DFT results

At the AM05 level, antifluorite Mg2Ge in Fm-3m shows an atomic volume of 21.9 A^3/atom.

At the GFN1-xTB (tight binding) level, Pd shows an atomic volume of 15.8 A^3/atom. Experimentally, it has a volume of 14.75 Å³/atom (diffraction).